Calculated properties

AgLiNb$_{2}$O$_{6}$ [No. 146] by PBE (remark: doubtful) => hole effective mass m$_{h}$* harmonically averaged over directions 1.938 m₀
Pb$_{3}$CdSeTe$_{3}$ [No. 47] by PBEsol (remark: doubtful) => VRH shear modulus G 23.59 GPa, E$_{Hill}$ 60.95 GPa, Voigt-Reuss-Hill Poisson ratio ν$_{VRH}$ 0.292, isotropic aggregate V$_{P}$ 3.143 km/s, v$_{t}$ (polycrystal) 1.704 km/s, Debye temperature from elastic constants 181.1 K
B3 zinc oxide by WC (remark: without LO-TO splitting) => highest Γ-point phonon frequency 386 1/cm [measured: ZnO (P63mc): highest zone-centre phonon = 552 cm⁻¹ (the silent B1 mode, at 10 K, by inelastic neutron scattering, on a single crystal)]
magnesium germanium nitride (MgGeN$_{2}$) [No. 160] by PBE => softest optical mode frequency at q = 0 (negative if unstable) 154.6 1/cm